DFT results

- Ba2Bi3 (space group Immm): r2SCAN+rVV10 flat-surface solar absorptance 52 %, negative of the ratio of the real to the imaginary part of the permittivity at 532 nm 0.00, reflectance R at λ = 532 nm 50 %, luminous transmittance in daylight (10 nm film) 32 %, reflectance contrast between polarisations at 532 nm 23 points
- orthorhombic Cu<sub>2</sub>SiSeS<sub>2</sub> (space group Imm2): r2SCAN, averaged at 300 K average hole effective mass 0.855 m0
- tetragonal KPbBiF<sub>8</sub> (space group I-4): r2SCAN meta-GGA formation enthalpy -2.41 eV per atom
- hexagonal Zr<sub>6</sub>IrPb<sub>2</sub> (space group P-62m): PBEsol with the coupling to phonons Sommerfeld constant γ 40.59 mJ/(mol K²)
- tetragonal K<sub>2</sub>CoH<sub>5</sub> (space group P4/mmm): r2SCAN meta-GGA total magnetic moment per atom 0.00 μB/atom
- rhombohedral CaAgBr<sub>3</sub> (space group R-3c): r2SCAN+rVV10 total magnetic moment per atom 0.00 μB/atom
- Li2TiWO6 (space group Pc): r2SCAN meta-GGA calculated band-gap energy 3.17 eV
- monoclinic TiSnO<sub>4</sub> (space group Pc), window: 120 400: r2SCAN meta-GGA dominant Raman peak position (120–400 cm⁻¹ window) 275 cm^-1, scattering efficiency S of the strongest band at Raman shifts from 120 to 400 cm⁻¹ 678.5 10⁻⁹ per cm and steradian, total Raman scattering efficiency in the 120–400 cm⁻¹ range (excluding LO modes) 2740.6 10⁻⁹ per cm and steradian, area fraction of the most intense Raman band in the 120–400 cm⁻¹ range among all bands above 50 cm⁻¹ (excluding longitudinal modes) 15 %, highest Γ-point phonon frequency without LO–TO splitting 804 cm^-1
- tetragonal Tl<sub>2</sub>HgGeS<sub>4</sub> (space group I-42m): r2SCAN, averaged at 300 K average hole effective mass 0.96 m0
- rhombohedral CdSnSe<sub>2</sub> (space group R-3m): DFT (PBEsol) total magnetic moment per atom 0.00 μB/atom
- L21 ScNi<sub>2</sub>Ga: PBEsol, Reuss's bound at 300 K PBEsol Reuss bulk modulus K<sub>R</sub> at 300 K 140 GPa
- CuAl2Ge2As5 (space group C2), gap: HSE06, wavelength: 589, thickness: 500: r2SCAN+rVV10 with independent particles and HSE06's gap, where absorption reaches 1 per μm (remark: by direct transitions alone, 0.20 eV above the indirect gap) optical absorption edge taken at α = 1 μm⁻¹ 1.41 eV
- monoclinic Pd<sub>5</sub>As (space group C2/m): r2SCAN meta-GGA cell volume per atom 15.1 Å³/atom; vs measured: Pd5As (C2): volume = 14.81 Å³/atom (diffraction)
- K2Li3AlSe4 (space group C222): r2SCAN meta-GGA total magnetic moment per atom 0.00 μB/atom
- orthorhombic CsPH<sub>2</sub> (space group Amm2): r2SCAN+rVV10 calculated band-gap energy 1.92 eV
- orthorhombic thallium(I) thiocyanate (TlSCN) (space group Pbcm): r2SCAN meta-GGA total (electronic + ionic) dielectric constant 21.7
- tetragonal CsCaHCl<sub>2</sub> (space group P4/mmm): r2SCAN+rVV10 total magnetic moment per atom 0.00 μB/atom
- tetragonal sodium triborate (NaB<sub>3</sub>O<sub>5</sub>) (space group I-42d): r2SCAN meta-GGA theoretical density 1.85 g cm⁻³, formation energy ΔE<sub>cp</sub> relative to the most competing phases 18 meV per atom, atomization energy per atom 6.30 eV per atom; vs measured: (Na2O)0.25(B2O3)0.75 (alloy, amorphous): density = 2.266 g/cm³ (annealed glass, batch composition, Archimedes in kerosene)
- tetragonal Sr<sub>5</sub>Ag<sub>2</sub>O<sub>8</sub> (space group I4/mmm): r2SCAN meta-GGA calculated band-gap energy 1.17 eV
- Hg5O (space group R-3m): r2SCAN+rVV10 frequency of the softest optical mode at the Brillouin-zone center 2 cm^-1, highest Γ-point phonon frequency without LO–TO splitting 247 cm^-1
- HgZnGeTe4 (space group I-4): r2SCAN+rVV10 formation enthalpy -0.20 eV per atom
- rhombohedral NaLaSe<sub>2</sub> (space group R-3m): HSE06 hybrid DFT calculated E<sub>g</sub> (direct) 3.48 eV, theoretical density 4.65 g cm⁻³, formation energy ΔE<sub>cp</sub> relative to the most competing phases -58 meV per atom
- tetragonal Li<sub>2</sub>Th<sub>5</sub>As<sub>2</sub>O<sub>8</sub> (space group I4/mmm): r2SCAN meta-GGA cell volume per atom 16.1 Å³/atom
- cubic NaYRuH<sub>6</sub> (space group F-43m): at 0 K, r2SCAN largest component of the clamped Pockels tensor 9.18 pm/V, maximum n³r (clamped) 99.4 pm/V, clamped n³r/ε in the optimal direction (ε parallel to the applied field) 8.42 pm/V